With DFT (PBEsol), we obtain for cubic potassium niobium oxide an average volume per atom of 12.6 Å3/atom. When KNbO3 (P4mm) is measured, the volume is 12.98 Å³/atom (diffraction).

Calculations on ordered Mo0.5W0.5B2 in R3m, no. 160 with DFT (r2SCAN) yield an average volume per atom of 9.1 Å3/atom.

Calculations on C17H10N5O8Se4 in P-1, no. 2 with r2SCAN+D3(BJ) yield an average volume per atom of 12.0 Å3/atom.

With DFT (r2SCAN), we obtain for YPdGeSi in Cmcm an average volume per atom of 18.7 Å3/atom.